Computed values

Compound; Space group; Case; Method; Remark; Result; measured
Nb2PdS2Se4; No. 12; nanosheet, 1-layer-thick film; PET-OMat-S (machine-learned potential); doubtful: it includes the strain energy of another functional's geometry; heat of formation -0.74 eV/atom; -
AgRbF2(10-10); No. 166; 4.7 Å thick film; HSE03; -; IP 5.40 eV; -
TlAgSnFCl5; Imm2; -; DFT (PBEsol); -; calculated band gap 1.55 eV; -
A15 Mo3Ge; Pm-3n; Pd substituting for Ge, 1 in 8; HSE06 hybrid DFT; -; electronic density of states near the Fermi level (within about 0.4 eV) 0.398 states/eV per atom; -
CsRbAgSb; #11; K dopant on a Rb site, 1 of 8 replaced; r2SCAN meta-GGA; -; "cell length a 6.674 Å; cell parameter along the b axis 6.624 Å; c lattice constant 7.539 Å; mean distance between the dopant and its 15 nearest neighbours 4.143 Å; atomic volume change ΔΩ/Ω0 -0.683 %"; -
Ga2In3P4Sb(11-20); No. 160; 4.1 Å thick film; HSE06 hybrid DFT; -; IP 5.80 eV; -
HfSeTe; No. 6; nanosheet, 2L; r2SCAN+D3(BJ); -; IP 4.98 eV; -
NiC4N2H8O4; C2/m; sheet, 2 layers; r2SCAN meta-GGA; -; IP 5.33 eV; -
ZnO(110); No. 87; 5.8 Å thick film; WC; doubtful: it includes the strain energy of another functional's geometry; specific surface energy 0.63 J/m2; -
Sc8CAs3S3; No. 166; Si-on-As substitution (Si(As)), 1 out of 6; r2SCAN meta-GGA; -; electronic density of states near the Fermi level (within about 0.4 eV) 0.499 states/eV per atom; -
Sr2OPo(001); No. 129; 9.5 Å thick film; r2SCAN+D3(BJ); -; conduction band minimum below the vacuum level 1.92 eV; -
AuCa2Sr2; No. 12; K-on-Sr substitution (K(Sr)), 1 out of 12; DFT (PBEsol); doubtful: the cells may differ in a second way, such as a distortion that only some of them made, so their differences needn't come from the stated change; ΔE_sub 0.51 eV; -
AgTi3(100); No. 129; 4.3 Å thick film; HSE06 hybrid DFT; doubtful: it includes the strain energy of another functional's geometry; specific surface energy 1.85 J/m2; -
CuBS2; I-42d; Au substituting for B, 1 in 8; TPSSh; doubtful; "net spin magnetisation per cell 0.250 Bohr magnetons; largest on-site spin moment 0.039 Bohr magnetons"; -
MgB7; No. 12; Sr-on-Mg substitution (Sr(Mg)) (2-fold site), 1 out of 8; HSE06 hybrid DFT; -; "calculated largest gap near EF 2.065 eV; calculated E_LUMO − E_HOMO 2.065 eV"; undoped MgB7 (Imma): band gap 1.9 eV (single crystal, UV-vis spectroscopy)
Os2Mn2VTa3; No. 107; -; MACE-MPA-0 (machine-learned potential); -; heat of formation -0.30 eV/atom; -